First-principles data

[HSEsol] AgSnF6 [P-1]: calculated minimum direct band gap = 2.97 eV, crystal density = 4.63 g/cm3, energy relative to competing phases = -52 meV/atom
[DFT (r2SCAN)] Ca₃Ru₂O₇ (bilayer calcium ruthenate) [Cmc2₁, no. 36]: ΔHf = -2.26 eV atom⁻¹
[linear response in r²SCAN] LiCa₂Al₃ [R3̄m, no. 166]: electron-phonon coupling constant λ = 0.47
[r²SCAN+rVV10, from the Fermi surface] In3Te2 [R-3m]: mean intraband plasma frequency = 3.92 eV
[DFT (r2SCAN)] Li2Y4InGe4 [C2/m], (001) surface: work function = 3.05 eV
[r²SCAN+rVV10] Th₂TlH₄ [I4/mcm, no. 140]: frequency of the highest optical mode at q = 0 neglecting LO–TO splitting = 1294 1/cm, wavenumber of the most intense Raman band in the 120–400 cm⁻¹ region = 126 1/cm
[DFT (r2SCAN)] Zr₇N₈ [P1̄, no. 2]: volume = 12.7 Å^3/atom
[linear response in r²SCAN] SrSi₆ [Cmcm, no. 63]: electron-phonon coupling constant λ = 0.47
[r²SCAN+rVV10] Ba₂InSbSe₅ [Cmc2₁, no. 36]: net spin moment = 0.00 μB/atom
[DFT (r2SCAN)] Y₄Mg₃Sn [R3̄m, no. 166]: ΔHf = -0.32 eV atom⁻¹
[DFT (r2SCAN)] Y₂NiGe₆ [Amm2, no. 38]: ΔHf = -0.54 eV atom⁻¹
[hybrid DFT (HSE06)] orthorhombic dysprosium indate: crystal density = 8.40 g/cm3, energy relative to competing phases = 53 meV/atom
[DFT (r2SCAN)] Ba₂FeO₄ [P2₁/c, no. 14]: incompressibility = 66 GPa
[DFT-PBEsol] TiTa₂Nb₂ [R3̄m, no. 166]: logarithmic average phonon frequency ω_log with spin-orbit coupling = 14.4 meV, London penetration depth λL in the clean limit, including SOC = 54 nm, intrinsic coherence length ξ0 (SOC included) = 15 nm, relative spread of the superconducting gap Δk across the Fermi surface with spin–orbit coupling (SOC) = 19 %, twice the first moment of the Eliashberg function α²F(ω) with SOC = 327 meV²
[hybrid DFT (HSE06)] SnAs₂S₆ [R3, no. 146]: hole Fermi surface complexity factor (HSE06) = 3.2, minimum effective mass of holes over all directions at the HSE06 level = 1.51 m₀, largest eigenvalue of the HSE06 hole effective mass tensor = 1.54 m₀, smallest HSE06-calculated vertical energy distance from the hole band to the next band near the VB edge = 0.20 eV, assured p-type complexity factor at the HSE06 level = 3.2, assured hole density-of-states effective mass (HSE06) = 3.29 m₀
[DFT (r2SCAN)] (012) orthorhombic perovskite scandium aluminate surface: surface formation energy = 1.86 J m-2
[r²SCANh] CsNaO₂ [P6₃/mmc, no. 194]: high-frequency dielectric constant = 2.80, lowest zone-center optical phonon frequency = 39 1/cm, top of the phonon spectrum at Γ with the LO–TO correction applied = 848 1/cm
[DFT (r2SCAN)] ZnTeO₄ [Pbcn, no. 60]: r2SCAN phonon thermal conductivity in the a direction at 300 K from Boltzmann transport theory = 4.20 W/mK, lattice thermal conductivity along the b axis at 300 K (BTE, r2SCAN) = 3.31 W/mK, lattice thermal conductivity along the c axis at 300 K (BTE, r2SCAN) = 5.15 W/mK, thermal-conductivity-weighted median phonon mean free path at 300 K from r2SCAN BTE calculations = 23.3 nm, average lattice thermal conductivity κL at 300 K without isotope scattering (Boltzmann transport equation, r2SCAN) = 4.27 W/mK, proportion of heat-carrying phonon scattering due to four-phonon interactions in an r2SCAN BTE calculation at 300 K = 7.3 %
[r²SCAN+U] Mn2Ge3O8 [C2/m]: crystal density = 5.43 g/cm3, energy relative to competing phases = 4 meV/atom
[phonons alone in r²SCAN, at 300 K] LuPtSn [P6̄2m, no. 189]: electron λ_mfp (300 K, r2SCAN) = 11.2 nm
[hybrid DFT (HSE06)] CdZn4Se5 [I-4m2]: calculated electronic band gap = 2.06 eV [measured: Cd0.2Zn0.8Se (alloy, zincblende, F-43m): band gap = 2.37 eV (film, 300 K, spectroscopic ellipsometry)]
[r²SCAN+D4] Cd(OH)Cl [P63mc]: volume = 14.8 Å^3/atom [measured: volume = 14.87 Å³/atom (diffraction)]
[DFT (r2SCAN)] Cd₂GeI₆ [R3̄m, no. 166]: optical dielectric constant calculated with r2SCAN = 5.60
[r²SCAN+rVV10] GaAl2N3 [Cmc21]: net spin moment = 0.00 μB/atom